With hybrid DFT (HSE06), we obtain for Al4P2BiSb in P-4m2 a calculated energy band gap of 0.87 eV.
Calculations on pyrite-type SiN<sub>2</sub> with DD-RSH-CAM yield a calculated energy band gap of 7.59 eV.
With DFT-PBEsol, we obtain for orthorhombic La<sub>2</sub>Co<sub>2</sub>NiPtAs<sub>4</sub> in C222 a calculated energy band gap of 0.00 eV.
With DFT (r2SCAN), we obtain for cubic Ca<sub>4</sub>Ru in Pm-3m a calculated energy band gap of 0.00 eV.
With rev-vdW-DF2, we obtain for orthorhombic Cd<sub>2</sub>Zn<sub>3</sub>S<sub>4</sub>Se in Imm2 a calculated energy band gap of 1.04 eV.
Calculations on orthorhombic Al<sub>4</sub>NP<sub>3</sub> in Amm2 (biaxially strained by +1.5% in the (001) plane, cell otherwise fixed) with DFT-PBEsol yield a calculated energy band gap of 0.00 eV.
With r2SCAN+rVV10, we obtain for trigonal Cs<sub>4</sub>Sn<sub>3</sub>PbSb<sub>4</sub> in P3m1 a calculated energy band gap of 0.41 eV.
With TM, we obtain for hexagonal SrPt<sub>3</sub>Cu<sub>2</sub> in P6/mmm a calculated energy band gap of 0.00 eV.
Calculations on trigonal SrPtWO<sub>6</sub> in P312 (same cell size and shape as BaPtWO<sub>6</sub>) with hybrid DFT (HSE06) yield a calculated energy band gap of 3.37 eV.
With HISS, we obtain for triclinic Ga<sub>2</sub>Al<sub>2</sub>TeS<sub>3</sub>Se<sub>2</sub> in P1 a calculated energy band gap of 3.38 eV.
Calculations on rhombohedral MgHgO<sub>2</sub> in R-3m (+2.4% uniaxial strain parallel to [0001]) with TASK yield a calculated energy band gap of 2.50 eV.
Calculations on RbRhTe2 in R-3m with rSCAN yield a calculated energy band gap of 0.76 eV.
With DFT-PBEsol, we obtain for MgPb2ZnTe4 in R3m a calculated energy band gap of 0.57 eV.
With DFT (LDA), we obtain for triclinic Ti<sub>2</sub>Sn<sub>2</sub>Te<sub>3</sub>SSe<sub>4</sub> in P1 (strained +3.6% in shear between [010] and [001]) a calculated energy band gap of 0.18 eV.
With DFT (r2SCAN), we obtain for rhombohedral Li<sub>4</sub>CdN<sub>2</sub> in R-3m a calculated energy band gap of 0.90 eV.
Calculations on tetragonal YCo<sub>2</sub>Ge<sub>2</sub> in I4/mmm with DFT (LDA) yield a calculated energy band gap of 0.00 eV.
Calculations on trigonal Fe<sub>2</sub>Co<sub>3</sub>Ge in P-3m1 (-3% axial strain along [0001] at fixed cross-section) with WC yield a calculated energy band gap of 0.00 eV.
Calculations on triclinic AgAuN<sub>4</sub>Te<sub>2</sub> in P-1 (+1.5% axial strain along [010] at fixed cross-section) with rVV10 yield a calculated energy band gap of 0.42 eV.
With hybrid DFT (HSE06), we obtain for monoclinic MgSbS<sub>2</sub>Br in C2/m a calculated energy band gap of 2.56 eV.
Experiment gives SnO (P4/nmm) a band gap of 0.7 eV (indirect, optical absorption). Calculations on cubic SnO in Fm-3m with vdW-DF-cx yield a calculated energy band gap of 0.00 eV.
Calculations on Ca2Pd2Ag in Immm with DFT-PBEsol yield a calculated energy band gap of 0.00 eV.
With mBJ, we obtain for tetragonal LaYV<sub>2</sub>O<sub>8</sub> in I-4 (under biaxial strain of -1% in the (100) plane) a calculated energy band gap of 3.53 eV.
Measurements on TaIrGe (F-43m) find a band gap of 1.64 eV (cubic half-Heusler (LiAlSi-type), ceramic, 300 K, UV-vis diffuse reflectance). With AM05, we obtain for cubic TaIrGe in F-43m a calculated energy band gap of 0.89 eV.
Calculations on tetragonal TiZrIn in I4mm (same cell size and shape as ScZrIn) with DFT (r2SCAN) yield a calculated energy band gap of 0.00 eV.